DFT results

When NbPt2 (Immm) is calculated with r²SCAN (remark: without LO-TO splitting), the highest phonon wavenumber at q = 0 (without LO–TO splitting) is 194 1/cm.
We ran GGA-PBEsol on SrPdCd4 (F-43m) (remark: without LO-TO splitting) and found that its highest phonon wavenumber at q = 0 (without LO–TO splitting) is 225 1/cm.
We ran GGA-PBEsol on CsI (Fm-3m) (remark: without LO-TO splitting) and found that its highest phonon wavenumber at q = 0 (without LO–TO splitting) is 61 1/cm. Experimentally, CsI (Pm-3m) has a highest zone-centre phonon of 63.7 cm⁻¹ (give or take 1.7).
We ran HISS on AgCuAl2S4 (I-42m) (remark: without LO-TO splitting) and found that its highest phonon wavenumber at q = 0 (without LO–TO splitting) is 472 1/cm.
We ran r²SCAN on Sc2FeRuIn2 (Amm2) (remark: without LO-TO splitting) and found that its highest phonon wavenumber at q = 0 (without LO–TO splitting) is 282 1/cm.
When MgZrIrAl (F-43m) (on the lattice of MgZrIrIn) is calculated with PET-MAD-S 1.6 (machine-learned potential) (remark: without LO-TO splitting), the highest phonon wavenumber at q = 0 (without LO–TO splitting) is 297 1/cm.
When LaCr2Si2C (P4/mmm) is calculated with SevenNet-0 (machine-learned potential) (remark: without LO-TO splitting), the highest phonon wavenumber at q = 0 (without LO–TO splitting) is 382 1/cm.
We ran GGA-PBEsol on Ag2Ni5 (I4/mmm) (remark: without LO-TO splitting) and found that its highest phonon wavenumber at q = 0 (without LO–TO splitting) is 277 1/cm.
We ran r²SCAN on Ta2TiSi3C6 (P3m1) (+2.4% shear strain between [0001] and [11-20]) (remark: without LO-TO splitting) and found that its highest phonon wavenumber at q = 0 (without LO–TO splitting) is 786 1/cm.
When Y2ZrInN (P4/mmm) is calculated with GGA-PBEsol (remark: without LO-TO splitting), the highest phonon wavenumber at q = 0 (without LO–TO splitting) is 474 1/cm.
We ran GGA-PBEsol on CsSbCl6 (R-3) (remark: without LO-TO splitting) and found that its highest phonon wavenumber at q = 0 (without LO–TO splitting) is 319 1/cm.
We ran LDA on Ca2BiBr (R-3m) (remark: without LO-TO splitting) and found that its highest phonon wavenumber at q = 0 (without LO–TO splitting) is 212 1/cm.
When MgZn4SSe4 (I-4m2) (on the lattice of CdZn4SSe4) is calculated with GGA-PBEsol (remark: without LO-TO splitting), the highest phonon wavenumber at q = 0 (without LO–TO splitting) is 335 1/cm.
When L12 NbRh3 (+1.5% biaxial strain in the (110) plane) is calculated with r²SCAN (remark: without LO-TO splitting), the highest phonon wavenumber at q = 0 (without LO–TO splitting) is 222 1/cm.
We ran GGA-PBEsol on ordered Nb0.875Ta0.125 (I4/mmm) (remark: without LO-TO splitting) and found that its highest phonon wavenumber at q = 0 (without LO–TO splitting) is 219 1/cm.
We ran r²SCAN on Cu2GaAlO4 (Pmma) (remark: without LO-TO splitting) and found that its highest phonon wavenumber at q = 0 (without LO–TO splitting) is 788 1/cm.